Calculated properties

1. Pb<sub>2</sub>SeBr<sub>2</sub> (R-3m), under uniaxial strain of -1.2% in the [1-100] direction: DFT (LDA) hole conductivity effective mass (directional harmonic mean) 0.494 m₀
2. CuNiO<sub>2</sub> (Pmmm), under uniaxial strain of +0.5% in the [010] direction: DFT-r2SCAN longest Ni–X distance (X = first-shell neighbor) 1.887 angstrom, average strain perpendicular to the loading direction -0.112 %
3. gamma-MgH2 (Pbcn): PET-OMat-S (machine-learned potential) incompressibility 47 GPa [experiment: bulk modulus 44 GPa (295 K)]
4. Sc<sub>3</sub>Mn<sub>2</sub>PtGe<sub>3</sub> (Amm2), ferromagnetic order: DFT-PBEsol net magnetic moment μ 0.4 μB/atom
5. ZrMnGe (I4/mmm), under uniaxial strain of +0.75% in the [001] direction: DFT-PBEsol volume 16 Å3/atom
6. Hf<sub>2</sub>V<sub>3</sub>N<sub>5</sub> (P-6m2): DFT-PBEsol volume 10 Å3/atom
7. PbCd<sub>2</sub>SeTe<sub>2</sub> (P3m1), at 2 GPa: DFT (LDA) hole conductivity effective mass (directional harmonic mean) 0.289 m₀
8. SrCa<sub>2</sub>NP (P4/mmm): SevenNet-l3i5 (machine-learned potential) formation energy -0.9 eV per atom
9. C<sub>20</sub>H<sub>16</sub>Br<sub>2</sub> (P-1), -1.5% biaxial strain parallel to (001): HSE06+D3 electron band mass 1.62 m₀
10. Ca2AuP (R3m): DFT-PBEsol minimum optical phonon frequency ω<sub>min</sub> at the Γ point (imaginary modes negative) 76.80 cm-1
11. Ta3Ru3AgAl (Pmm2): DFT-PBEsol minimum optical phonon frequency ω<sub>min</sub> at the Γ point (imaginary modes negative) 88.58 cm-1
12. Ba<sub>5</sub>SrLa<sub>2</sub>Sn<sub>8</sub> (I4/mmm): DFT-r2SCAN density ρ 5.784 g/cm^3, mean distance to the closest neighbouring atom 3.279 angstrom, lattice constant a 6.210 angstrom, cell length c 29.80 angstrom, d<sub>avg</sub> (Sn site to first-shell neighbours) 3.746 angstrom